Computed values

Rb3SrNb4(PO4)8 (space group Cm, no. 8) | HSE | computed band gap 0.97 eV
Be15FeO16 (space group Cm) | PBE0 | computed band gap 4.68 eV
ordered Cd0.0625Zn0.9375O (space group Cm, no. 8) | B3LYP | computed band gap 2.63 eV
LuGaO3 (space group P63cm, no. 185) | HSE | computed band gap 4.62 eV
Cd4ZnO5 (space group I4/m) | HSE | computed band gap 1.06 eV; vs measured: Cd0.8Zn0.2O (alloy, Fm-3m): optical gap = 2.52 eV (film, Optical gap)
ZnBeO2 (space group I-42d, no. 122) | G0W0 with spin-orbit coupling | computed band gap 5.51 eV
InTe2Se (space group P21/m) | HSE | computed band gap 0.00 eV
Sr3ZnNb2O9 (space group P-3m1) | G0W0 with spin-orbit coupling | computed band gap 4.81 eV